{"formula": "Zn3Sn3Se5Te", "sg": "C2/m", "xc": "HSE06", "computed E_g [eV]": 0.00}
{"formula": "B4PNSb2", "sg": "Pmm2", "xc": "TPSS", "computed E_g [eV]": 0.00}
{"formula": "cubic Ni2SiO4 (nickel orthosilicate)", "sg": "Fd-3m, No. 227", "case": "ε = -1.5% along [111], all other strain components zero", "xc": "r2SCANh", "computed E_g [eV]": 3.90}
{"formula": "monoclinic Pd3Co2In2", "sg": "C2/m, No. 12", "case": "under biaxial strain of -1.5% in the (100) plane", "xc": "r2SCAN", "computed E_g [eV]": 0.00}
{"formula": "gamma-CsPbI3", "sg": "Pnma", "case": "+1.5% biaxial strain in the (001) plane", "xc": "LDA", "computed E_g [eV]": 2.35}
{"formula": "trigonal WSSe", "sg": "P3m1, No. 156", "experiment": "WSSe (R3m): optical gap = 1.84 eV (film, 1 layer, photoluminescence band centre)", "xc": "HSE06+D3(BJ)", "computed E_g [eV]": 1.23}
{"formula": "tetragonal WMoO6", "sg": "P4/mmm, No. 123", "case": "pressurized to 2.5 GPa", "xc": "PBEsol", "computed E_g [eV]": 0.00}
{"formula": "C6HCl2N3O6", "sg": "C2", "xc": "HSE06+D3", "computed E_g [eV]": 3.93}
{"formula": "tetragonal BeZnGe2As4", "sg": "I-42m, No. 121", "xc": "WC", "computed E_g [eV]": 0.00}
{"formula": "hexagonal Cd4ZnGaN2", "sg": "P-6m2, No. 187", "xc": "HSE06", "computed E_g [eV]": 0.00}
{"formula": "monoclinic C38H22", "sg": "P21/c, No. 14", "case": "pressurized to 2 GPa", "xc": "HSE06+D3", "computed E_g [eV]": 1.84}
{"formula": "monoclinic SnGeSe2", "sg": "Pm, No. 6", "xc": "rev-vdW-DF2", "computed E_g [eV]": 0.56}